DFT results

compound & symmetry & system & functional & remark & result & measured \\
\hline
CaCd7O8 & P3m1 & - & evGW0@r2SCAN & - & calculated smallest valence-to-conduction band gap at the same k-point 1.089 eV & - \\
Al$_{4}$P$_{2}$AsSb & Amm2, orthorhombic & biaxially strained by -0.75% in the (001) plane & HSE12 & - & calculated smallest valence-to-conduction band gap at the same k-point 1.454 eV & - \\
Sr$_{2}$PdLiN & P4/mmm, tetragonal & - & HSE06 & doubtful & calculated smallest valence-to-conduction band gap at the same k-point 0.704 eV & - \\
CdZn$_{3}$S$_{4}$ & P3m1, trigonal & - & HISS+SOC & - & calculated smallest valence-to-conduction band gap at the same k-point 3.177 eV & Cd0.25Zn0.75S (alloy, P63mc): band gap = 3.2 eV (film, optical absorption) \\
NaLiSrSiO$_{4}$ & I-4, tetragonal & - & B1WC & - & calculated smallest valence-to-conduction band gap at the same k-point 6.535 eV & - \\
Cs$_{2}$GeCl$_{5}$Br & I4mm, tetragonal & +1.6% [110] uniaxial strain & HISS & - & calculated smallest valence-to-conduction band gap at the same k-point 3.846 eV; E$_{strain}$ 0.285 meV per atom; uniaxial stress (tension positive) 0.180 GPa & - \\
Rb3P & P63/mmc & - & SCAN & - & calculated smallest valence-to-conduction band gap at the same k-point 0.387 eV & - \\
GaAlB$_{2}$N$_{4}$ & Pm, monoclinic & biaxially strained by +3% in the (010) plane & r2SCAN & - & calculated smallest valence-to-conduction band gap at the same k-point 3.812 eV & - \\